Calculated properties

NiIn4C2 in P-3, no spin / r2SCAN meta-GGA / volume 19.1 Å³ per atom
Sr3YRuO6 in R-3c / r2SCAN meta-GGA / volume 14.3 Å³ per atom
Sc2MoN4 in Pmma / r2SCAN meta-GGA / volume 12.6 Å³ per atom
nickel chromite (NiCr₂O₄) in #141 / r²SCAN+U / volume 10.3 Å³ per atom [observed: volume = 10.07 Å³/atom (diffraction)]
Cu₂Be₂O₅ in #6 / r2SCAN meta-GGA / volume 10.5 Å³ per atom
NiIr₂O₅ in #8 / r²SCAN+U / volume 10.3 Å³ per atom
BaGe₂O₄ in #33 / r2SCAN meta-GGA / volume 18.4 Å³ per atom
Ti₃Ag₂Ge₃ in #12 / r2SCAN meta-GGA / volume 16.5 Å³ per atom
Mn2SiSe4 in Pnma / r²SCAN+rVV10 / volume 22.5 Å³ per atom
YScHfSe₅ in #156 / r²SCAN+rVV10 / volume 26.0 Å³ per atom
BaInBi in #156 / r²SCAN+rVV10 / volume 37.1 Å³ per atom
MoSi3 in Pbcm / r2SCAN meta-GGA / volume 14.7 Å³ per atom
Sc₄Si in #87 / r2SCAN meta-GGA / volume 22.1 Å³ per atom
GeRuO₄ in #109 / r2SCAN meta-GGA / volume 10.0 Å³ per atom
Ge₂WSe₇ in #3 / r²SCAN+rVV10 / volume 26.3 Å³ per atom
CaAuGaO₄ in #19 / r2SCAN meta-GGA / volume 13.3 Å³ per atom
FeP₃N₆ in #72 / r²SCAN+rVV10 / volume 10.5 Å³ per atom
LaCr3As3 in P4/nmm / r²SCAN+rVV10 / volume 20.7 Å³ per atom
CoZnPF in P4/nmm / r²SCAN+rVV10 / volume 14.9 Å³ per atom
HfZr₃W₃ in #183 / r2SCAN meta-GGA / volume 19.6 Å³ per atom
Al₂RhO₅ in #123 / r2SCAN meta-GGA / volume 11.0 Å³ per atom
BaZn3O4 in P6522 / r2SCAN meta-GGA / volume 14.2 Å³ per atom
MnFe₄Ga₃ in #139 / r2SCAN meta-GGA / volume 12.9 Å³ per atom
Hf₃P₂S₃ in #156 / r²SCAN+rVV10 / volume 20.6 Å³ per atom